DFT results

| crystal | space group | case | theory | mean atomic volume [Å^3/atom] | measured |
|---|---|---|---|---|---|
| CoAuPb4 | I422 | - | MACE-MPA-0 (machine-learned potential) | 24.4 | - |
| tetragonal NaCuO | P4/mmm, No. 123 | - | DFT-PBE | 14.7 | NaCuO (I4/m): volume = 15.31 Å³/atom (diffraction) |
| orthorhombic Sb3GaO4S2 | Amm2, No. 38 | external pressure of 8 GPa | PET-OMat-S (machine-learned potential) | 14.5 | - |
| trigonal HfPtS2Se2 | P3m1, No. 156 | - | DFT (LDA) | 20.2 | - |